rhombohedral AlIn₃P₄ (space group R3m, no. 160)
functional: HSE06
theoretical bandgap: 1.83 eV
experiment: AlIn3P4 (alloy, P63mc): band gap = 2.05 eV (nanostructure, 300 K, cathodoluminescence)

tetragonal Al₂Ir₂La (space group I4/mmm, no. 139)
functional: MACE-MPA-0 (machine-learned potential)
c44: 44.79 GPa
VRH Poisson's ratio: 0.302
speed of sound (longitudinal, polycrystalline): 4.058 km s⁻¹
transverse acoustic velocity vT in polycrystalline form: 2.161 km s⁻¹
elastic-constant Debye temperature TD: 268.6 K

L12 Ni₃Pt, biaxial ε∥ = -1%, (110) plane
functional: HSE06
remark: doubtful: the cell isn't fully relaxed
density of states within about 0.2 eV of the Fermi energy: 0.328 states/eV per atom
spin polarization P close to the Fermi level: -60.04 %
maximum spin magnetic moment on a single atom: 1.182 μ_B
E(ε) − E(0): -62.91 meV/atom
avg. in-plane stress (+ = tension): -0.667 GPa

rhombohedral MnCr₃Hf₂ (space group R3̄m, no. 166), +2.4% [112̄0] uniaxial strain
functional: r2SCAN
density of states within about 0.2 eV of the Fermi energy: 0.582 states/eV per atom
E(ε) − E(0): 5.320 meV/atom
axial stress under uniaxial loading (tensile positive): 4.951 GPa

ScAgZrS4 (space group Imma)
functional: PET-OMAD-S (machine-learned potential)
atomic volume: 21.2 A^3/atom

tetragonal Mg₃YCa₂ (space group P4/mmm, no. 123)
functional: r2SCAN
density of states within about 0.2 eV of the Fermi energy: 0.953 states/eV per atom
Drude plasma energy ħω_p averaged over directions: 4.195 eV
Drude ħω_p (ab-plane component): 4.299 eV
⟨ρλ⟩ (orientational average): 13.80 10⁻¹⁶ Ω m²
bulk resistivity × MFP, basal plane: 13.39 10⁻¹⁶ Ω m²
ρλ product along [001]: 14.70 10⁻¹⁶ Ω m²

cubic IrSrRbH₆ (space group F4̄3m, no. 216)
functional: HSE06
theoretical direct band gap: 4.488 eV

cubic AgY₂Cd (space group Fm3̄m, no. 225)
functional: HSE06
density of states within about 0.2 eV of the Fermi energy: 0.612 states/eV per atom
mean magnitude of the group velocity on the Fermi surface: 5.597 10⁵ m/s

PbSiTeO6 (space group P312), on the lattice of PbGeTeO6
functional: MGGAC
theoretical bandgap: 2.72 eV

Ge3Ga3Sb3SeS2 (space group P31m)
functional: SevenNet-0+D3(BJ) (machine-learned potential)
atomic volume: 24.8 A^3/atom

Na8SeO3 (space group Pm-3m)
functional: PET-OMAD-S (machine-learned potential)
compression modulus: 37 GPa

In2Al3P5 (space group Imm2)
functional: r2SCAN
lowest Γ-point phonon frequency excluding acoustic modes (imaginary reported as negative): 64.58 cm^-1
average lattice thermal conductivity at 300 K: 27.42 W m⁻¹ K⁻¹
Tr(κL)/3 at 300 K with zero isotopic mass variance: 27.47 W m⁻¹ K⁻¹

monoclinic Hg₂Br₃I (space group Cm, no. 8), at 0.5 GPa
functional: LDA
remark: doubtful: it relaxed to a cell whose proportions differ from the given one's by over 8%; without LO-TO splitting
top zone-centre optical mode: 148 cm^-1

hexagonal SrLiAs (space group P6₃/mmc, no. 194)
functional: LDA
E_form: -1.09 eV per atom

orthorhombic KCs₄ClI₄ (space group Immm, no. 71)
functional: SCAN+rVV10
electron effective mass m*: 0.37 m_e

rhombohedral In₂AgBa (space group R3m, no. 160)
functional: HSE06
lowest Γ-point phonon frequency excluding acoustic modes (imaginary reported as negative): 54.93 cm^-1

BaPdNiGa (space group R3m)
functional: HSE06
density of states within about 0.2 eV of the Fermi energy: 0.345 states/eV per atom
mean magnitude of the group velocity on the Fermi surface: 5.492 10⁵ m/s

β-sodium tetrathioantimonate
functional: r2SCAN
theoretical direct band gap: 2.421 eV

monoclinic barium orthothiosilicate (Ba₂SiS₄) (space group P2₁/m, no. 11)
functional: SevenNet-l3i5 (machine-learned potential)
compression modulus: 22 GPa

monoclinic Rb₂H₂Se (space group C2/c, no. 15)
functional: AM05
remark: doubtful: it includes the strain energy of another functional's geometry
E_form: -0.60 eV per atom

orthorhombic In₃CuLa₄ (space group Pmm2, no. 25), +0.5% [010] uniaxial strain
functional: r2SCAN
atomic volume: 31.1 A^3/atom

tetragonal LiH₄WNS₄ (space group I4̄, no. 82)
functional: HSE06+D3(BJ)
remark: without LO-TO splitting
top zone-centre optical mode: 3415 cm^-1

tetragonal Zn₄SSe₂Te (space group I4̄2m, no. 121)
functional: WC
atomic volume: 23.4 A^3/atom

tetragonal IrMo (space group P4/mmm, no. 123)
functional: r²SCAN+rVV10
bulk resistivity × MFP, basal plane: 6.936 10⁻¹⁶ Ω m²
ρλ product along [001]: 8.995 10⁻¹⁶ Ω m²

orthorhombic CdZnI₄ (space group P222₁, no. 17), at the lattice parameters of ZnCdAt₄
functional: HSE06
theoretical bandgap: 3.71 eV

trigonal Pb₅S₄Te (space group P3m1, no. 156)
functional: CAM-B3LYP
theoretical bandgap: 3.77 eV

monoclinic Y₂H₂O₂SeS (space group Pm, no. 6)
functional: SevenNet-0 (machine-learned potential)
lowest Γ-point phonon frequency excluding acoustic modes (imaginary reported as negative): 48.10 cm^-1

trigonal Hg₅MgSe₄Te₂ (space group P3m1, no. 156), at the lattice parameters of MgCd₅Se₄Te₂
functional: r2SCAN
mean nearest-neighbour (NN) spacing: 2.682 Å
⟨d⟩ from the Hg site to its 4 NNs: 2.719 Å

monoclinic AlGaB₂N₄ (space group Pm, no. 6), biaxial ε∥ = +1.5%, (010) plane
functional: PET-OMat-S (machine-learned potential)
atomic volume: 8.6 A^3/atom

orthorhombic LiNaClBr (space group Pmm2, no. 25)
functional: optB88-vdW
theoretical bandgap: 4.24 eV

TaNbPt2Pd8 (space group C2/m), +1.5% uniaxial strain along [100]
functional: r2SCAN
unit-cell edge length a: 7.988 Å
b-axis lattice constant: 7.906 Å
cell parameter along the c axis: 6.158 Å
density: 13.68 g cm⁻³
mean nearest-neighbour (NN) spacing: 2.733 Å
minimum first-shell coordination distance d_min of Pt: 2.721 Å

Mg2ZnSe2Te (space group I-4m2), on the lattice of Cd2ZnSe2Te
functional: PET-OMat-S (machine-learned potential)
lowest Γ-point phonon frequency excluding acoustic modes (imaginary reported as negative): 52.42 cm^-1